Calculated properties

| Formula | Space group | Case | experiment | Theory | Remark | Result |
|---|---|---|---|---|---|---|
| FeCoNi2 | P4/mmm | - | - | DFT (r2SCAN) | - | unit cell dimension a 3.482 Å; c 3.582 Å |
| ZrTiN2 | I41/amd | (001) surface, 8.8 Å film | - | DFT (r2SCAN) | - | surface energy 1.53 J/m^2 |
| La3Al4Ge2 | C2/m | - | - | hybrid DFT (HSE06) | doubtful: it includes the strain energy of another functional's geometry | formation energy -0.74 eV/atom |
| Ga6P5Sb | P3m1 | neutral gallium vacancy (V_{Ga}) (site 5 of 6), 48-atom simulation cell, with respect to the elemental phases | - | DFT (r2SCAN) | doubtful | defect formation energy 3.57 eV |
| VCr4Al | F-43m | manganese on the chromium site (Mn_{Cr}), 1 out of 16 | - | hybrid DFT (HSE06) | - | near-Fermi-level density of states (DOS, window half-width ≈ 0.4 eV) 0.343 states/eV per atom |
| (11-20) MgLaPd2 surface | R-3m | thickness t = 9.0 Å | - | HISS | doubtful: it includes the strain energy of another functional's geometry | surface energy 1.09 J/m^2 |
| Cs3Li3As2 | R-3m | tellurium on the arsenic site (Te_{As}), 1 out of 8 | - | DFT (PBEsol) | - | computed largest gap near EF 0.956 eV; computed energy gap between occupied and unoccupied states 0.000 eV |
| Cu2C3S3 | P-1 | - | - | r2SCAN+SOC | - | near-Fermi-level density of states (DOS, window half-width ≈ 0.4 eV) 0.199 states/eV per atom |
| NaZnSO4F | C2/c | Cl substituting for O (site 2 of 2), 1 in 16 | - | DFT (PBEsol) | doubtful | computed largest gap near EF 2.073 eV |
| (001) Pt4AuSn surface | P21/m | thickness t = 13.8 Å | - | DFT (r2SCAN) | - | near-Fermi-level density of states (DOS, window half-width ≈ 0.2 eV) 0.693 states/eV per atom |
| Fr4K2I3Cl3 | P-3m1 | - | - | PET-MAD-S 1.6 (machine-learned potential) | - | bulk modulus K 13 GPa |
| (100) Rh2CoSn surface | I4/mmm | thickness t = 6.0 Å | - | PET-OMat-S (machine-learned potential) | - | surface energy 1.64 J/m^2 |
| (100) BaZrN2 surface | P4/nmm | thickness t = 10.3 Å | - | DFT (PBEsol) | - | surface energy 1.09 J/m^2 |
| YAsSe | Pnma | - | - | DFT (PBEsol) | - | volume 21.6 Å^3/atom |
| KLaNb2O6 | I-42m | (100) surface, 11.3 Å film | - | DFT (PBEsol) | - | near-Fermi-level density of states (DOS, window half-width ≈ 0.2 eV) 0.343 states/eV per atom |
| Ta2RuNiSi2 | R3m | - | - | DFT (PBEsol) | - | hole conductivity effective mass (directional harmonic mean) 0.595 m0; G_VRH 86.83 GPa; E_VRH 228.1 GPa; single-crystal elastic constant C11 322.5 GPa; single-crystal elastic constant C12 146.3 GPa |
| AuCuAl | Ama2 | neutral copper vacancy (V_{Cu}), simulation box of 36 atoms | - | DFT (r2SCAN) | - | near-Fermi-level density of states (DOS, window half-width ≈ 0.4 eV) 0.253 states/eV per atom |
| ThFe2Ge2 | I4/mmm | neutral Fe-on-Ge antisite, 25-atom cell | - | DFT (PBEsol) | - | mean radial displacement of the defect's first coordination shell (positive outward) -0.114 Å; largest displacement magnitude among host-lattice atoms 0.114 Å |
| WMoS2Se2 | Pmc21 | sheet, number of layers: 1 | - | PET-OMat-S+D3(BJ) (machine-learned potential) | - | formation energy -0.71 eV/atom |
| (010) Pt3Ni4 surface | Immm | thickness t = 8.9 Å | - | WC | doubtful: it includes the strain energy of another functional's geometry | surface energy 2.73 J/m^2 |
| Sc2GeS | R-3m | - | - | PET-OMat-S (machine-learned potential) | without LO-TO splitting | top zone-centre optical mode 278 cm^-1 |
| Ti5TaIn4 | P4/mmm | neutral carbon at an interstitial site (C_{i}), simulation box of 40 atoms | - | optPBE-vdW | - | near-Fermi-level density of states (DOS, window half-width ≈ 0.4 eV) 0.927 states/eV per atom |
| Ba4SrAu5 | P4/mmm | - | - | DFT (r2SCAN) | - | unit cell dimension a 3.962 Å; c 19.68 Å; crystallographic density Dx 8.716 g cm⁻³; avg. NN distance rNN 3.403 Å; closest atom–atom distance 3.308 Å |
| (010) Sc2NiAs surface | Amm2 | thickness t = 3.7 Å | - | BEEF-vdW | doubtful: it includes the strain energy of another functional's geometry | surface energy 1.51 J/m^2 |
| (100) Ba2TiSe4 surface | I4/mmm | thickness t = 9.8 Å | - | hybrid DFT (HSE06) | doubtful: it includes the strain energy of another functional's geometry | surface energy 0.35 J/m^2 |
| TiV5Sb2 | P-4m2 | bismuth on the antimony site (Bi_{Sb}), 1 out of 8 | - | optB88-vdW | doubtful: it includes the strain energy of another functional's geometry | substitutional energy 1.30 eV |
| TiCo6Sn6 | P6/mmm | - | - | DFT (PBEsol) | without LO-TO splitting | top zone-centre optical mode 289 cm^-1 |
| AgSn | I4/m | (100) surface, 5.3 Å film | - | GAM | - | computed VBM–CBM gap 0.00 eV |
| SnZrS3 | Pnma | - | volume = 23.63 Å³/atom (295 K, diffraction) | DFT (r2SCAN) | - | volume 25.0 Å^3/atom |
| Mg3Co4Si4 | I-43m | zinc on the magnesium site (Zn_{Mg}), 1 out of 12 | - | optB88-vdW | doubtful: it includes the strain energy of another functional's geometry | substitutional energy 0.81 eV |
| Ta2W3TiC6 | P4mm | germanium on the carbon site (Ge_{C}) (next to 4 Ta and 2 W), 1 out of 24 | - | r2SCAN+SOC | - | near-Fermi-level density of states (DOS, window half-width ≈ 0.4 eV) 0.362 states/eV per atom |
| TiW2Mo4Al | R-3m | neutral tungsten on the titanium site (W_{Ti}), 32-atom simulation cell, with respect to the elemental phases | - | r2SCAN+rVV10+SOC | - | defect formation energy 0.20 eV |